Mn2FeSn3 (space group Cmmm) was studied in HSE (remark: doubtful), where its ΔH_f equals -0.01 eV atom⁻¹.
HfCoCuSi2 (space group I-4m2) was studied in TM, where its ΔH_f equals -0.64 eV atom⁻¹.
Ti4IrRh3Sb4 (space group P-43m) was studied in GGA-PBEsol, where its ΔH_f equals -0.84 eV atom⁻¹.
CaScTaIr2 (space group I-4m2) was studied in r²SCAN, where its ΔH_f equals -0.69 eV atom⁻¹.
Within r²SCAN, In4SiGe3O14 (space group P1) (remark: doubtful: the cell isn't fully relaxed) is found to have a ΔH_f of -2.00 eV atom⁻¹.
rock-salt GaSb was studied in GGA-PBEsol, where its ΔH_f equals 0.03 eV atom⁻¹. Experimentally, GaSb (F-43m) has a formation enthalpy of -41.9 kJ/mol.
Within PET-OMAD-S (machine-learned potential), KRb3Pt2H4 (space group P-4m2) is found to have a ΔH_f of -0.28 eV atom⁻¹.
Within r2SCAN+rVV10, NbPd2P2 (space group P-3m1) is found to have a ΔH_f of -0.59 eV atom⁻¹.
Within MACE-MPA-0 (machine-learned potential), NbMo2Pt (space group P42/mmc) is found to have a ΔH_f of -0.22 eV atom⁻¹.
MgNb2Ir3 (space group P4/mmm) was studied in PET-OMat-S (machine-learned potential), where its ΔH_f equals -0.49 eV atom⁻¹.
Ba4CuZn (space group P4/mmm) was studied in optPBE-vdW, where its ΔH_f equals -0.13 eV atom⁻¹.
Ir2GaAl (space group P4/mmm) was studied in optB88-vdW, where its ΔH_f equals -0.65 eV atom⁻¹.
CdHg3SSe2Te (space group Cm) was studied in rVV10 (remark: doubtful: it includes the strain energy of another functional's geometry), where its ΔH_f equals -0.20 eV atom⁻¹.
Within HSE, Cu2CaSiSe4 (space group I-42m) is found to have a ΔH_f of -0.84 eV atom⁻¹.
Within N12, BeZnSi2Bi4 (space group I-4) is found to have a ΔH_f of 0.36 eV atom⁻¹.
MnFeSi8 (space group Cmmm) was studied in r²SCAN, where its ΔH_f equals -0.01 eV atom⁻¹.
YNbO4 (space group C2/m) was studied in GGA-PBEsol, where its ΔH_f equals -3.15 eV atom⁻¹.
Rh4Sn7Pb (space group P-43m) was studied in GGA-PBEsol, where its ΔH_f equals -0.39 eV atom⁻¹.
Within GGA-PBEsol, NaCu3SSe (space group P3m1) is found to have a ΔH_f of -0.33 eV atom⁻¹.
LaInSe2 (space group Pmn21) was studied in HSE, where its ΔH_f equals -1.52 eV atom⁻¹.
CdGa2SnO6 (space group P-3m1) was studied in SevenNet-l3i5+D3(BJ) (machine-learned potential), where its ΔH_f equals -1.58 eV atom⁻¹.
Within DFT-LDA, SnSi2P3 (space group P1) (remark: doubtful: it includes the strain energy of another functional's geometry) is found to have a ΔH_f of -0.04 eV atom⁻¹.
Sr3CaAu (space group Pm-3m) was studied in r²SCAN, where its ΔH_f equals -0.33 eV atom⁻¹.
Hf4C2AsTe (space group P-6m2) was studied in BEEF-vdW, where its ΔH_f equals -0.90 eV atom⁻¹.